Calculated properties

HSE06 gives Ga2BAs3 [P3m1] a theoretical electronic band gap of 0.83 eV.
PBE+D3(BJ) gives a sheet of BiSb3Se3Te3 [Pm] (2 layers) a theoretical electronic band gap of 0.37 eV.
Experiment gives bulk GaP (zincblende, F-43m) a band gap of 2.27 eV (300 K, indirect). HSE06@PBE predicts that the cubic gallium monophosphide(110) surface (15.6 Å thick film) has a theoretical electronic band gap of 1.82 eV.
r2SCAN+D3(BJ)-ATM predicts that ordered LiTa0.5Nb0.5O3 [R-3] (remark: doubtful: the cells may differ in a second way, such as a distortion that only some of them made, so their differences needn't come from the stated change) has a theoretical electronic band gap of 3.33 eV.
HSEsol predicts that the ordered CdS0.5Se0.5(11-20) surface [P3m1] (4.3 Å thick film) has a theoretical electronic band gap of 3.14 eV.
LDA gives the ordered TiSi0.5Ge0.5(010) surface [C2/m] (5.4 Å thick film) a theoretical electronic band gap of 0.00 eV.
PBEsol predicts that the Ga2Cu(110) surface [Fm-3m] (6.1 Å thick film) has a theoretical electronic band gap of 0.00 eV.
Experiment gives MgTiO3 (R-3) a band gap of 3.7 eV (298 K). PBEsol gives MgTiO3 [R32] a theoretical electronic band gap of 2.76 eV.
In the lab, bulk BiSb3Te6 (alloy, R-3m) shows a band gap of 0.17 eV (FTIR absorption edge). PBE+D3(BJ) gives a two-dimensional crystal of BiSb3Te6 [Cm] (N = 2 layers) a theoretical electronic band gap of 0.21 eV.
Experiment gives SnS2 (P-3m1) a band gap of 2.22 eV (single crystal, n-type, grown by chlorine vapor transport). PBE gives SnS2 (stannic sulfide) [Fd-3m] a theoretical electronic band gap of 1.15 eV.
Experiment gives BP (F-43m) a band gap of 2.0 eV (298 K). WC predicts that zinc-blende BP [F-43m] has a theoretical electronic band gap of 1.30 eV.
HSE06@PBE gives the Ga2AlAs3(010) surface [Cmc2_1] (10.4 Å thick film) a theoretical electronic band gap of 1.86 eV.